Calculated properties

Ni12PtGa3 in P4/mmm / DFT (r2SCAN) / K_0: 206 GPa
Ga₄Ag₂PdBa in No. 166 / DFT (r2SCAN) / interband ε_2 at 3 eV: 11 / interband ε_2 at 5 eV: 5.9
Al₂AuSc₃ in No. 123 / DFT (r2SCAN) / ⟨q_Bader⟩(Sc): 1.43 e / ⟨q_Bader⟩(Au): -1.85 e / ⟨q_Bader⟩(Al): -1.22 e
C₃₆H₃₆N₂Si₂ in No. 2 / r2SCAN+SOC / valence-band spin-splitting energy: 0.00 meV / valence-band spin-splitting coefficient α: 0.00 eV Å / spin-orbit-induced spin splitting in the conduction band: 0.00 meV / k-linear conduction-band spin-splitting coefficient: 0.00 eV Å
C14H22Cl4N2NiO10 in P-1 / r2SCAN+rVV10 / CBM effective mass: 42.00 m_0
KEuAg2Te4 in P4mm / r2SCAN+rVV10 / magnetization: 0.35 T / Fermi-level spin polarization: 82 %
Ga₉NiSm₂Ge₂ in No. 129 / DFT (r2SCAN) / ⟨V_Bader⟩(Sm): 18.9 Å^3 / ⟨V_Bader⟩(Ni): 14.0 Å^3 / ⟨V_Bader⟩(Ga): 18.2 Å^3 / ⟨V_Bader⟩(Ge): 22.1 Å^3
Mn₁₁Cu₇O₂₄ in No. 1 / hybrid DFT (HSE06) / calculated energy gap: 0.69 eV
Al₃CuPd₂La₃ in No. 189 / DFT (r2SCAN) / E_form: -0.70 eV per atom
Ni₂W in No. 71 / DFT (r2SCAN) / ⟨q_Bader⟩(W): 0.64 e / ⟨q_Bader⟩(Ni): -0.32 e
Pd₃Co₂ in No. 166 / DFT (r2SCAN) / cobalt electric field gradient (V_zz): -2.92 ×10²¹ V/m² / asymmetry parameter η of the Co EFG tensor: 0.00 / unsigned quadrupole coupling constant (QCC) of Co: 29.7 MHz / max. NQR freq. (Co): 6.36 MHz
Nb₂O₂F₃ in No. 15 / DFT (r2SCAN) / average volume per atom: 12.9 Å^3/atom; vs experimental value: volume 12.79 Å³/atom (296 K, diffraction)
Y3Mg3PdAu2 in P-62m / DFT (r2SCAN) / interband ε_2 at 0.5 eV: 86 / interband ε_2 at 0.75 eV: 55 / interband ε_2 at 1 eV: 36 / interband ε_2 at 1.25 eV: 20 / interband ε_2 at 1.5 eV: 15 / interband ε_2 at 2 eV: 17
Ba3Zr2TiO9 in P-3m1 / DFT (r2SCAN) / electron density-of-states effective mass: 2.5 m_0 / effective density of states in the conduction band at 300 K: 9.8e+19 cm^-3 / gap to the next-higher conduction band: 0.00 eV / effective mass of a hole (m*_h): 2.0 m_0 / m*_DOS,h: 6.5 m_0 / N_v at 300 K: 4.2e+20 cm^-3
Sb₃O₄Cl in No. 13 / DFT (r2SCAN) / splitting of the top two valence bands: 0.00 eV
Ag₂SrBaH₆ in No. 15 / DFT (r2SCAN) / electron density-of-states effective mass: 1.1 m_0 / effective density of states in the conduction band at 300 K: 2.8e+19 cm^-3 / gap to the next-higher conduction band: 0.74 eV / effective mass of a hole (m*_h): 0.43 m_0 / m*_DOS,h: 0.70 m_0 / N_v at 300 K: 1.5e+19 cm^-3
MnLaSrO₄ in No. 107 / r2SCAN+U / average volume per atom: 13.5 Å^3/atom
PuRbCsO₃ in No. 15 / hybrid DFT (HSE06) / calculated energy gap: 2.91 eV
InMg₅La₆ in No. 65 / DFT (r2SCAN) / R(450 nm): 58 % / R(550 nm): 56 % / R(633 nm): 61 % / R(650 nm): 61 %
CuBa₂TeO₆ in No. 139 / r2SCAN+U / magnetic moment per atom: 0.00 Bohr magnetons per atom
AsOF in P21 / r2SCAN+rVV10 / convex hull distance ΔE_hull: 10 meV per atom / cohesive energy E_c: 4.00 eV per atom / theoretical density: 3.81 g/cm3
NiLa₅Ge₂ in No. 55 / DFT (r2SCAN) / maximum ρλ over the transport axes: 98.8 ×10⁻¹⁶ Ω m²
TiU₂Na₃S₆ in No. 12 / DFT (r2SCAN) / DOS(E_F): 0.26 per eV per atom
Ti13Te24 in P-1 / hybrid DFT (HSE06) / calculated energy gap: 0.00 eV